Computed values

Compound & Symmetry & Case & measured & Theory & Remark & Result \\
\hline
pilsenite (Bi$_4$Te$_3$) & - & - & volume 34.22 Å³/atom (diffraction) & r2SCAN+rVV10 & - & volume 35 Å³ per atom \\
ZrGeTe & P4/nmm & - & - & DFT-r2SCAN & - & formation energy -0.9 eV per atom \\
(100)-oriented Ni$_2$VSn surface & No. 12 & top layer a half-occupied layer of Sn, then Ni & - & DFT-r2SCAN & - & tensile surface stress averaged over directions 3.6 N/m \\
RbCdCl3 & Pnma & Cd on Rb's site & - & r2SCAN+rVV10 with HSE06 band edges & - & unpaired electrons (charge +1) 0.00; unpaired electrons (charge 0) 1; unpaired electrons (charge -1) 0.00 \\
C49 TiSi$_2$ & No. 63 & dilute Zr dopant & - & DFT-r2SCAN & it replaces Ti; with a chemical potential of -1.64 eV for the replaced atom & heat of solution from its element -1.62 eV \\
rutile SnO$_2$ & - & (Va$_{\mathrm{Sn}}$–Nb$_{\mathrm{Sn}}$) defect complex & - & DFT-r2SCAN & the host may rearrange around Nb_Sn–v_Sn(0); Nb_Sn–v_Sn can rearrange into a lower defect; the host may rearrange around v_Sn(-1); v_Sn can rearrange into a lower defect & binding energy (positive if they attract) (Nb_Sn(+1) + v_Sn(-1) → Nb_Sn–v_Sn(0)) 2.17 eV \\
ZnAl$_2$O$_4$ spinel & No. 227 & N$_{\mathrm{O}}$ center, growth conditions giving the lowest defect formation energy & - & r2SCAN with HSE06 band edges & - & formation energy with Fermi level at valence band top (charge +3) 1.28 eV; formation energy with Fermi level at valence band top (charge +2) 1.15 eV; formation energy with Fermi level at valence band top (charge +1) 1.75 eV; formation energy with Fermi level at valence band top (charge 0) 2.99 eV; formation energy with Fermi level at valence band top (charge -1) 5.34 eV \\
SmCu4Ag & No. 216 & (1 1 1)-oriented surface, Sm-terminated, with Cu beneath & - & DFT-r2SCAN & - & work function 2.9 eV \\
Y$_2$TeSe$_2$ & No. 71 & Va$_{\mathrm{Se}}$ center, growth conditions giving the lowest defect formation energy & - & r2SCAN+rVV10 with HSE06 band edges & further charges may be stable & formation energy with Fermi level in mid gap 1.42 eV \\
chalcopyrite ZnSnP$_2$ & No. 122 & P$_{\mathrm{Zn}}$ center & - & DD-RSH-CAM & - & transition level above valence band (0/-1) 1.42 eV; transition level below conduction band (0/-1) 0.33 eV \\
tetragonal SnO & - & diffusion of interstitial Pt, q=0 & - & DFT-r2SCAN & - & migration barrier (within the (0 0 1) plane) 0.53 eV; upper bound on the migration barrier (in all three dimensions) 2.59 eV \\
ordered Ga$_{0.875}$Al$_{0.125}$P & No. 216 & O$_{\mathrm{P}}$ center, crystallographic site 16e at (0.38, 0.38, 0.38), synthesis conditions most favoring the defect & - & r2SCAN with HSE06 band edges & - & formation energy with Fermi level at valence band top (charge +1) 2.28 eV; formation energy with Fermi level at valence band top (charge 0) 3.45 eV; formation energy with Fermi level at valence band top (charge -1) 4.95 eV \\
rhodochrosite (MnCO3) & R-3c & (10-11) surface, ending in half a plane of MnO2 over CO, from the bulk band edges & - & DFT-HSE06 & - & ionization potential 6.8 eV \\
Ga$_{1.25}$Y$_{0.75}$Se$_3$ & No. 9 & random solid solution & - & DFT-r2SCAN & The cell didn't keep the structure that is given, since its atoms moved up to 2.6 Å from their sites, so its values are those of a distorted form & mean lengths of the given structures bonds (Ga–Se) 2.43 Å; mean lengths of the given structures bonds (Y–Se) 2.89 Å \\
(10-10)-oriented Ba$_3$TeS$_2$ surface & No. 164 & top layer a half-occupied layer of BaTe, then BaS & - & r2SCAN+rVV10 & - & calculated gap at face 1.63 eV \\
AgMgNiF6 & C2/c & (001) surface, ending in 3 F over MgNi and, on the other side, ending in Ag over 3 F & - & r2SCAN+U & - & mean surface energy 0.72 J/m²; filled surface states above valence top 0.38 eV; mean tensile surface stress averaged over directions -0.7 N/m \\
(001)-oriented ScCo$_2$Si$_2$ surface & No. 139 & top layer Sc, then Si & - & DFT-r2SCAN & - & work function 3.1 eV \\
ThCr2Si2-type BaRu$_2$As$_2$ & No. 139 & neutral Va$_{\mathrm{Ru}}$ center, Ru-rich growth conditions & - & DFT-r2SCAN & - & unrelaxed formation energy 1.29 eV; change of net moment 0.0 μB \\
CrZr$_3$Se$_8$ & No. 166 & - & - & r2SCAN+rVV10 & - & layer net moment 2.73 μB per formula unit; layer thickness between outermost nuclei 3.26 Å; layer spacing in the crystal 6.27 Å; shortest contact between layers 3.73 Å \\
Cd2OS & I-42d & (110) surface, ending in Cd over OS, from the bulk band edges & - & DFT-r2SCAN & - & electron affinity 5.4 eV \\
(110)-oriented BaSnGeO$_5$ surface & No. 15 & top layer O, then Ba & - & DFT-r2SCAN & - & outer atoms move out from slab middle (O) -0.36 Å \\
PbTe0.257S0.743 & Fm-3m & random alloy & - & r2SCAN+rVV10 & - & formation energy -0.6 eV per atom \\
(210)-oriented orthorhombic Y$_2$TiO$_5$ surface & - & top layer 4 O, then O & - & DFT-r2SCAN & - & tensile surface stress averaged over directions 2.1 N/m \\
(110)-oriented cubic ZnO$_2$ surface & - & top layer O, then Zn$_2$O$_2$ & - & DFT-r2SCAN & - & surface energy 1.5 J/m² \\